First-principles data

rev-vdW-DF2 predicts that FeNiCl4 [C2/m] (-1.6% uniaxial strain along [010]) has a volume per atom of 19.9 Å³/atom.
DFT-LDA predicts that hexagonal WSi<sub>2</sub> has a volume per atom of 13.1 Å³/atom. As measured, WSi2 (I4/mmm) has a volume of 13.48 Å³/atom (diffraction).
PET-OMAD-S (machine-learned potential) predicts that ordered CsSnCl<sub>1.5</sub>Br<sub>1.5</sub> [Pmm2] (under biaxial strain of -2.4% in the (001) plane) has a volume per atom of 34.9 Å³/atom.
PET-OMat-S (machine-learned potential) predicts that SnGe<sub>2</sub>Se<sub>3</sub> [C2/m] (P = 3 GPa) has a volume per atom of 23.2 Å³/atom.
r²SCAN predicts that Mg<sub>2</sub>Pt [P6<sub>2</sub>22] (under biaxial strain of +2% in the (10-10) plane) has a volume per atom of 19.2 Å³/atom.
PET-MAD-S 1.6 (machine-learned potential) predicts that HgIn<sub>2</sub>Te<sub>4</sub> [I-4] has a volume per atom of 36.2 Å³/atom. Measurements on HgIn2Te4 (I-4) find a volume of 33.81 Å³/atom (diffraction).
r²SCAN predicts that SrVN2 [P4/nmm] (at 20 GPa) has a volume per atom of 12.2 Å³/atom.
rev-vdW-DF2 predicts that ScBN<sub>2</sub> [P-6m2] has a volume per atom of 11.0 Å³/atom.
SevenNet-0+D3(BJ) (machine-learned potential) predicts that Hf<sub>2</sub>ZrSe<sub>6</sub> [P-3m1] (under biaxial strain of +0.8% in the (0001) plane) has a volume per atom of 24.4 Å³/atom.
GGA-PBE predicts that Mg<sub>2</sub>GeO<sub>4</sub> [P-3m1] (+0.8% [11-20] uniaxial strain) has a volume per atom of 11.4 Å³/atom. Experiment gives unstrained Mg2GeO4 (Fd-3m) a volume of 10.01 Å³/atom (diffraction).
MACE-MPA-0 (machine-learned potential) gives B2 MgAu a volume per atom of 18.0 Å³/atom. Measurements on it find a volume of 17.31 Å³/atom (diffraction).
GFN1-xTB (tight binding) gives ordered WSe<sub>1.75</sub>Te<sub>0.25</sub> [P3m1] (under biaxial strain of +1.5% in the (0001) plane) a volume per atom of 19.3 Å³/atom.
optB88-vdW predicts that CoCu [P3m1] (under biaxial strain of -0.75% in the (0001) plane) has a volume per atom of 11.2 Å³/atom.
PET-OMAD-S (machine-learned potential) gives ordered ZnSe<sub>0.75</sub>Te<sub>0.25</sub> [Cm] (+2% [010] uniaxial strain) a volume per atom of 23.9 Å³/atom.
r²SCAN gives LiInO<sub>2</sub> [P6<sub>3</sub>/mmc] a volume per atom of 13.4 Å³/atom.
GGA-PBE gives NbTi [Pm-3m] a volume per atom of 17.5 Å³/atom.
MACE-MPA-0 (machine-learned potential) gives Pd<sub>5</sub>CuSn<sub>2</sub> [Pmm2] a volume per atom of 16.1 Å³/atom.
r²SCAN+rVV10 predicts that SrMgTe<sub>2</sub> [P4/mmm] has a volume per atom of 32.4 Å³/atom.
GGA-PBE gives PtPdSi<sub>2</sub> [Pmn2<sub>1</sub>] a volume per atom of 15.2 Å³/atom.
DFT-LDA predicts that YScGa<sub>2</sub>N<sub>4</sub> [Cm] has a volume per atom of 11.2 Å³/atom.
MACE-MPA-0 (machine-learned potential) gives Ge2Sb2S5 [Cm] (-1% biaxial strain in the (001) plane) a volume per atom of 24.9 Å³/atom.
SevenNet-0 (machine-learned potential) predicts that GaAlN2 [R3m] (R3m order with 50% unlike pairs) has a volume per atom of 11.2 Å³/atom.
LAK predicts that MgB<sub>2</sub>SnO<sub>6</sub> [R-3] has a volume per atom of 9.7 Å³/atom. Measurements on it find a volume of 9.55 Å³/atom (diffraction).
SevenNet-0 (machine-learned potential) gives CdTe [P63/mmc] a volume per atom of 29.4 Å³/atom. In experiments on CdTe (F-43m), the volume is 34.01 Å³/atom (diffraction).
MACE-MPA-0 (machine-learned potential) gives WS<sub>2</sub> [Pnma] a volume per atom of 19.0 Å³/atom. Experiment gives WS2 (R3m) a volume of 17.74 Å³/atom (diffraction).
MACE-MPA-0 (machine-learned potential) predicts that ZnBi<sub>2</sub>O<sub>6</sub> [P4<sub>2</sub>/mnm] has a volume per atom of 13.5 Å³/atom.
GGA-PBE gives ordered In<sub>0.5</sub>Ga<sub>0.5</sub>Se [I4/mcm] (+2.4% [100] uniaxial strain) a volume per atom of 27.9 Å³/atom.
PET-OMAD-S (machine-learned potential) gives FeB-type TiSi [Pnma] a volume per atom of 14.5 Å³/atom.
GGA-PBE predicts that CsCl-type CsI [Pm-3m] has a volume per atom of 50.8 Å³/atom. Measurements on CsI (Pm-3m) find a volume of 47.62 Å³/atom (diffraction).
GGA-PBEsol predicts that cubic diamond (C) has a volume per atom of 5.7 Å³/atom. In the lab, it shows a volume of 5.67 Å³/atom (diffraction).
TPSS predicts that Ge<sub>5</sub>Si<sub>6</sub> [C2/c] (P = 6 GPa) has a volume per atom of 16.8 Å³/atom.
GFN1-xTB (tight binding) gives HfTi3O8 [P2/m] (-2.4% biaxial strain in the (001) plane) a volume per atom of 9.5 Å³/atom.